Calculated properties

Within LDA, LaInTe2 in Amm2, #38 is found to have a lowest optical phonon at the zone centre (negative if imaginary) of 22.01 cm⁻¹.

Hf2CuSn in P4/mmm, #123 was studied in r2SCAN, where its lowest optical phonon at the zone centre (negative if imaginary) equals 91.15 cm⁻¹.

Sr2GeI6 in R-3m, #166 was studied in rVV10, where its lowest optical phonon at the zone centre (negative if imaginary) equals 13.50 cm⁻¹.

Within BEEF-vdW, MoNi2Ga in P4/mmm, #123 is found to have a lowest optical phonon at the zone centre (negative if imaginary) of 130.7 cm⁻¹.

Within r2SCAN, baddeleyite-type NbNO (+0.5% biaxial strain in the (010) plane) is found to have a lowest optical phonon at the zone centre (negative if imaginary) of 153.5 cm⁻¹, a mean electronic relative permittivity of 9.366 and a long-wavelength refractive index (mean over directions) of 3.060.

CuSi2P3 in Imm2 was studied in PBEsol, where its lowest optical phonon at the zone centre (negative if imaginary) equals 83.24 cm⁻¹, its mean lattice thermal conductivity at 300 K equals 26.57 W/(m K) and its mean lattice thermal conductivity at 300 K with a single isotope of each element equals 26.97 W/(m K).

Within PET-OMAD-S (machine-learned potential), Hg2ZnTe3 in Imm2, #44 is found to have a lowest optical phonon at the zone centre (negative if imaginary) of 18.55 cm⁻¹, a mean lattice thermal conductivity at 300 K of 0.985 W/(m K) and a mean lattice thermal conductivity at 300 K with a single isotope of each element of 0.987 W/(m K).

Within r2SCAN, Zr3PdPt2Zn3In3 in Imm2, #44 is found to have a lowest optical phonon at the zone centre (negative if imaginary) of 34.87 cm⁻¹.

Within AM05, In4P2AsSb in P3m1, #156 is found to have a lowest optical phonon at the zone centre (negative if imaginary) of 28.42 cm⁻¹.

Within PBEsol, NaZnCl3 in R-3, #148 (on the lattice of NaMnCl3) is found to have a lowest optical phonon at the zone centre (negative if imaginary) of 67.79 cm⁻¹.

Pb4SSe2Te in P2/m, #10 (+1.6% biaxial strain in the (001) plane) was studied in GFN1-xTB (tight binding), where its lowest optical phonon at the zone centre (negative if imaginary) equals -91.90 cm⁻¹.

MgZn2Se3 in P63mc, #186 was studied in PBEsol, where its lowest optical phonon at the zone centre (negative if imaginary) equals 25.13 cm⁻¹, its mean electronic relative permittivity equals 6.395, its mean lattice thermal conductivity at 300 K equals 10.41 W/(m K), its lattice thermal conductivity across the c axis at 300 K equals 11.63 W/(m K), its mean lattice thermal conductivity at 300 K with a single isotope of each element equals 10.87 W/(m K) and its long-wavelength refractive index (mean over directions) equals 2.529. In experiments on MgZn2Se3 (alloy, P63mc), the thermal conductivity is 2.287 W/(m K) (295 K, photopyroelectric calorimetry).